Computed values

calcium palladium oxide CaPdO3 (P6322, hexagonal)
functional: SevenNet-0 (machine-learned potential)
elastic stiffness constant C44: 38.47 GPa
νH: 0.339
isotropic aggregate VP: 5.406 km/s
S-wave velocity of the polycrystalline material: 2.671 km/s
θD^el: 371.2 K

ordered Cd0.75Hg0.25Se (Cm, monoclinic)
functional: WC
remark: doubtful: the gap is so narrow that the bands may be crossed or inverted
theoretical band gap: 0.08 eV

Cd1 Hg2 Se1 Te2 (Cmc21, orthorhombic), (1 0 0) surface, 20.2 Å thin film
functional: PET-OMAD-S+D3(BJ) (machine-learned potential)
surface energy per unit area: 0.36 J m-2

intermetallic Mg2ZnGa9 (P4/mmm, tetragonal), aluminum dopant on a gallium site (AlGa) (site 3 of 4), on 1 of 18 sublattice sites
functional: HSE06
remark: doubtful: it includes the strain energy of another functional's geometry
substitutional energy: 0.09 eV

TaCr2 (Fd-3m)
functional: rSCAN
DOS within ~0.4 eV of EF: 0.988 states/eV per atom

intermetallic Sc2ZnAl (P4/mmm, tetragonal), (1 1 0) surface, 4.7 Å thin film
functional: GGA-PBEsol
DOS within ~0.2 eV of EF: 1.332 states/eV per atom

Cu2 S4 Si1 Sr1 (I-42m, tetragonal), indium dopant on a silicon site (InSi), on 1 of 4 sublattice sites
functional: HSE06
theoretical widest gap in the density of states around EF: 2.244 eV
theoretical gap between the highest occupied and lowest unoccupied levels: 0.000 eV
lab value: undoped Cu2 S4 Si1 Sr1 (P3121): band gap 3.04 eV (powder, 295 K, diffuse reflectance)

intermetallic Ni6Cu4AlGa (C2/m, monoclinic)
functional: GGA-PBEsol
DOS within ~0.4 eV of EF: 0.505 states/eV per atom